Calculated properties

In5CuS8 (space group F-43m, cubic) by HSE06 → calculated direct gap Eg^dir 1.17 eV [expt.: In5CuS8 (alloy, Fd-3m): smallest direct gap 1.62 eV (300 K, photoresponse edge of a surface barrier)]
Ag2SrGeSe4 (space group I222, orthorhombic), (010) surface plane by r²SCAN+rVV10 → surface energy γ 0.39 J/m2
GaBi3Te6 (space group R3m, rhombohedral) by HSE06+D3 → volume per atom 30.5 Å³/atom
Pb3Te4 (space group R-3m, rhombohedral), (11-23) surface plane by r²SCAN+rVV10 → surface energy γ 0.29 J/m2
AlNaP2S6 (space group Fdd2, orthorhombic) by r2SCAN → net magnetization 0.00 μ_B/atom
RhFeZnO4 (space group Imma, orthorhombic) by HSE06, on the structure from r²SCAN+U → ion-clamped dielectric constant 5.23
B1 yttrium monosulfide by r2SCAN → ΔEf -2.26 eV/atom
CaLaFeMoO6 (space group P21) by r²SCAN+U, with HSE06's ε∞ → g33,max 13.5 mV m/N, highest piezoelectric coupling k² for thickness-longitudinal vibration 0.7 %, highest piezoelectric coupling k² for thickness-shear vibration 1.5 %, (e31,f²/ε)_max 1.0 GPa
WRu3 (space group P63/mmc) by r2SCAN → shear modulus 176 GPa, Young modulus 449 GPa
PbSb2Te4 (space group R-3m, rhombohedral) by strained cells' levels (r²SCAN, without spin-orbit coupling) → electron DP constant 3.6 eV
V3Te (space group Pm-3n, cubic) by r2SCAN → ΔEf -0.19 eV/atom
La3NS3 (space group Pnma, orthorhombic) by HSE06 → calculated band gap 2.17 eV
PtSr3Na2 (space group Cmmm, orthorhombic) by r2SCAN → density 3.34 g cm⁻³, energy relative to competing phases 24 meV per atom, cohesive energy 2.56 eV/atom, density of states at the Fermi energy 0.52 per eV per atom
InZr2C MAX phase by anisotropic Eliashberg theory in r²SCAN → r2SCAN superconducting critical temperature from the anisotropic Eliashberg equations 0.0 K
Sc4O5 (space group I4/m, tetragonal), (130) surface plane by r2SCAN → work function φ 2.22 eV
PbPo (lead polonide) (space group Fm-3m, cubic), (331) surface plane by r²SCAN+rVV10 → surface energy γ 0.45 J/m2